Calculated properties

According to r2SCAN, Pb2SnTi3O9 in P4/mmm, No. 123 has a computed electronic band gap of 1.60 eV.

According to HISS, Ru2Pd3Pt3 in C222, No. 21 has a computed electronic band gap of 0.00 eV.

Experiment gives unstrained GaN (cubic, F-43m) a band gap of 3.23 eV (300 K). According to r2SCAN, zinc-blende GaN in F-43m (-1.6% uniaxial strain along [110]) has a computed electronic band gap of 2.09 eV.

According to r2SCAN+rVV10, Sc4RhCo2Zn in R-3m has a computed electronic band gap of 0.00 eV.

Experimentally, ZrSe3 (P21/m) has an optical gap of 1.1 eV (for indirect transitions, at room temperature, from a Tauc plot of absorption, on a single crystal). According to HSE06+D3, ZrSe3 in P21/m, No. 11 (ε = +1.6% along [001], all other strain components zero) has a computed electronic band gap of 1.16 eV.

At the HSE06 level, PbMg3SeTe3 in Pmm2, No. 25 shows a computed electronic band gap of 1.90 eV.

According to rVV10, ordered InP0.5As0.5 in P4/mmm, No. 123 has a computed electronic band gap of 0.00 eV.

According to HSE12, Na4AlGa3O8 in P1, No. 1 (in the unit cell of Cu4AlGa3O8) has a computed electronic band gap of 5.92 eV.

At the HSE06 level, LaCdPO in R-3m shows a computed electronic band gap of 2.14 eV.

According to PBEsol, Nb2Rh3 in I4/mmm, No. 139 has a computed electronic band gap of 0.00 eV.

At the LDA level, Ga4NP3 in P3m1, No. 156 (uniaxial strain ε = -1% along [1-100]) shows a computed electronic band gap of 0.00 eV.

According to PBEsol, Fe5Co2Ni in P42/mmc, No. 131 has a computed electronic band gap of 0.00 eV.

At the r2SCAN level, PdPt3Se8 in R-3 (+2.4% biaxial strain in the (0001) plane) shows a computed electronic band gap of 0.00 eV.

According to LDA, C8H26Al2N4 in P-1, No. 2 has a computed electronic band gap of 3.37 eV.

According to HSE06, HfZr2Pt2NiAl3 in Ima2, No. 46 has a computed electronic band gap of 0.00 eV.

Measurements on Mg0.5Zn0.5O (alloy, P63mc) find a band gap of 4.5 eV (film). At the PBEsol level, ordered Mg0.5Zn0.5O in P3m1, No. 156 shows a computed electronic band gap of 1.69 eV.

At the rVV10 level, MnCo2Mg3 in P4/mmm shows a computed electronic band gap of 0.00 eV.

According to GFN1-xTB (tight binding), WTiSSe3 in C2/m, No. 12 (under 1.5 GPa pressure) has a computed electronic band gap of 0.00 eV.

As measured, unstrained AgGaS2 (chalcopyrite, I-42d) has a band gap of 2.69 eV (300 K, direct). At the r2SCAN level, chalcopyrite AgGaS2 in I-42d (+1.6% biaxial strain in the (100) plane) shows a computed electronic band gap of 1.49 eV.

At the rVV10 level, C5H12Cl2N2Pd in P212121, No. 19 (under 4.5 GPa pressure) shows a computed electronic band gap of 1.88 eV.

At the r2SCAN level, IrPt2AgAl4 in Pmmm, No. 47 shows a computed electronic band gap of 0.00 eV.

According to HSE06, Ti3Sn in Cmcm, No. 63 (under 12 GPa pressure) has a computed electronic band gap of 0.00 eV.

According to RS-DDH, RbBrCl2 in R-3m, No. 166 (+1% (0001) biaxial strain) has a computed electronic band gap of 5.05 eV.

According to HSE06+D3, ZrTeSe4 in C2/m, No. 12 has a computed electronic band gap of 1.04 eV.